Calculations on monoclinic Sc<sub>6</sub>Bi<sub>2</sub>PS<sub>3</sub> (space group C2/m) with OFR2 yield a mean atomic volume of 20.4 Å3/atom.

Calculations on zircon-type LuVO<sub>4</sub> (space group I4<sub>1</sub>/amd) with r2SCAN yield a mean atomic volume of 12.7 Å3/atom. When LuVO4 (I41/amd) is measured, the volume is 12.80 Å³/atom (298 K, diffraction).

Calculations on rhombohedral Cu<sub>3</sub>S<sub>2</sub> (space group R32) with LDA yield a mean atomic volume of 14.1 Å3/atom.

With TM, we obtain for TiV4AlC2 (space group P-6m2) a mean atomic volume of 12.1 Å3/atom.

With PET-OMAD-S+D3(BJ) (machine-learned potential), we obtain for tetragonal In<sub>2</sub>GaAl<sub>2</sub>N<sub>5</sub> (space group I-4m2) a mean atomic volume of 12.3 Å3/atom.

With PBEsol, we obtain for trigonal AgAlS<sub>2</sub> (space group P3m1) a mean atomic volume of 17.9 Å3/atom. In experiments on it, the volume is 18.14 Å³/atom (diffraction).

Calculations on cubic AgPdP (space group F-43m) with vdW-DF-cx yield a mean atomic volume of 16.7 Å3/atom.

With PET-MAD-S 1.6 (machine-learned potential), we obtain for tetragonal Au<sub>4</sub>Ag<sub>2</sub>ZnCd (space group I4/mmm) a mean atomic volume of 17.5 Å3/atom.